L10 NiPt (110) surface (P4/mmm, no. 123), thickness t = 3.8 Å by DFT (PBE) -> E_surf 2.0 J/m^2
B2 CoFe (Pm-3m), (110) surface, 8.0 Å film by DFT (PBEsol) -> total magnetic moment per atom 2.3 μ_B/atom
chalcopyrite-type zinc silicon phosphide (110) surface, thickness t = 9.5 Å by DFT (LDA) -> calculated direct band gap 1.094 eV [observed: bulk ZnSiP2 (chalcopyrite, I-42d): smallest direct gap 2.98 eV (A transition, pseudodirect material)]
Na2BrF (110) surface (P4/mmm, no. 123), thickness t = 14.0 Å by rSCAN (remark: doubtful: it includes the strain energy of another functional's geometry) -> E_surf -0.1 J/m^2
Co (Fm-3m), (110) surface, 7.5 Å film by MEAM (force field) -> E_surf 2.1 J/m^2 [observed: Co (Fm-3m): mean surface energy 2.282 J/m² (high temperature, near melting point)]
Y2Sc3InN6 (C2/m), neutral Sc vacancy (site 1 of 2), 24-atom cell, from the pure elements by MACE-MPA-0 (machine-learned potential) -> formation energy 8.1 eV
zinc-blende aluminum phosphide (110) surface (F-43m, no. 216), thickness t = 13.5 Å by DFT (r2SCAN) -> E_surf 1.0 J/m^2
perovskite sodium antimonate by HSE06@PBE -> calculated E_g 3.0 eV [observed: NaSbO3 (ilmenite, R-3): band gap 3.6 eV]
W2MoC3 (P-6m2), neutral C vacancy (next to 3 Mo and 3 W), 24-atom cell, from the pure elements by PET-OMAD-S (machine-learned potential) -> formation energy 2.2 eV
WIrO4 (100) surface (Cmmm, no. 65), thickness t = 6.5 Å by DFT (PBEsol) -> N(E) within ~0.2 eV of E_F 0.513 states/eV per atom
W2Mo2S5Se3 (Cm), sheet, 1 layer by SevenNet-0+D3(BJ) (machine-learned potential) -> cleavage energy E_cl 0.5 J/m^2
ThRhAl (P-62m), (10-10) surface, 6.1 Å film by DFT (PBEsol) -> E_surf 1.6 J/m^2
FeCoNi (11-20) surface (P3m1, no. 156), thickness t = 6.1 Å by DFT (PBE) -> E_vac − E_F 4.3 eV
SrLi4CTe (11-20) surface (R3m, no. 160), thickness t = 10.6 Å by r²SCAN+D3(BJ) (remark: doubtful: the cells may differ in a second way, such as a distortion that only some of them made, so their differences needn't come from the stated change) -> CBM depth below vacuum 2.3 eV
In3GaSe3S (P3m1), Sb substituting for Se (site 2 of 3), 1 in 12 by MACE-MPA-0+D3(BJ) (machine-learned potential) -> ΔE_sub 1.5 eV
FeNi3B4 (Pm, no. 6) by DFT (PBEsol) -> N(E) within ~0.4 eV of E_F 0.423 states/eV per atom, spin polarization near E_F -7.21 %, largest single-site spin moment (m_max) 0.596 Bohr magnetons
SnGeO4 (010) surface (P2_1/c, no. 14), thickness t = 9.9 Å by PBE0@PBE -> VBM depth below vacuum 9.3 eV
NiAs-type nickel antimonide by DFT (PBE) -> N(E) within ~0.4 eV of E_F 0.597 states/eV per atom
Ga2NAs (P3m1, no. 156), V_Ga^{0} (3-fold site), 36-site supercell by DFT (PBEsol) -> N(E) within ~0.4 eV of E_F 0.153 states/eV per atom
tungsten diarsenide (WAs2) (C2/m, no. 12), (100) face, thickness t = 8.0 Å by DFT (PBE) -> N(E) within ~0.2 eV of E_F 0.690 states/eV per atom
Ga2AsSb (11-20) surface (P3m1, no. 156), thickness t = 6.3 Å by DFT (PBE) -> calculated direct band gap 0.973 eV [observed: bulk GaAs0.5Sb0.5 (alloy, F-43m): band gap 0.81 eV]
Pd2Ni3, (100) film, about 7 Å thick ({211} on the underlying cubic axes), with In for the outermost Pd by DFT (PBEsol) -> average nearest-neighbor distance 2.515 Å, z_max − z_min of the atomic positions 6.881 Å, substituent–host nearest-neighbor distance in the film 2.668 Å
GST124 (GeSb2Te4) (R-3m, no. 166), Ge_Sb^{0}, 28-site supercell by rSCAN (remark: doubtful: the average over energy may be far from the value at the Fermi level itself, and can even change the other way) -> N(E) within ~0.4 eV of E_F 0.388 states/eV per atom
defect chalcopyrite CdGa2Se4 (I-4), neutral Se vacancy, under +3% of biaxial strain in the (001) plane, 35-atom cell by PBE0@PBE -> calculated largest E_g near the Fermi energy 2.967 eV, calculated E_LUMO − E_HOMO 2.967 eV [observed: undoped CdGa2Se4 (defect chalcopyrite, I-4): band gap 2.43 eV (298 K)]
half-Heusler NbCoSn by PET-OMat-S (machine-learned potential) -> atomic volume 18 A^3/atom [observed: volume 17.57 Å³/atom (diffraction)]
aluminum selenide (Al2Se3) (R3, no. 146) by PBE0@PBE -> calculated largest E_g near the Fermi energy 2.732 eV, calculated E_LUMO − E_HOMO 2.732 eV [observed: Al2Se3 (wurtzite, P63mc): band gap 3.1 eV (298 K)]
Al3NP2 (P3m1, no. 156), Ge_N, 1 out of 4 by DFT (r2SCAN) -> total spin moment per cell 1.001 Bohr magnetons, largest single-site spin moment (m_max) 0.252 Bohr magnetons
BaTaS3 (P63/mmc), (10-10) surface, 12.0 Å film by DFT (PBE) -> E_vac − E_F 3.0 eV
FeB-type YNi (Pnma, no. 62) by DFT (PBEsol) -> atomic volume 19 A^3/atom [observed: volume 20.34 Å³/atom (diffraction)]
rock-salt SnTe (Fm-3m), (110) surface, 9.0 Å film by DFT (PBE) -> calculated direct band gap 0.580 eV [observed: bulk SnTe (rock salt, Fm-3m): band gap 0.18 eV]
ZrMoS4 (Pmmn, no. 59), Hf_Zr, 1 out of 4 by PET-MAD-S 1.6 (machine-learned potential) (remark: doubtful: it includes the strain energy of another functional's geometry) -> ΔE_sub 0.0 eV
wurtzite GaN (P63mc), neutral N interstitial, 36-atom cell by DFT (r2SCAN) -> total spin moment per cell 1 Bohr magnetons, largest single-site spin moment (m_max) 0.438 Bohr magnetons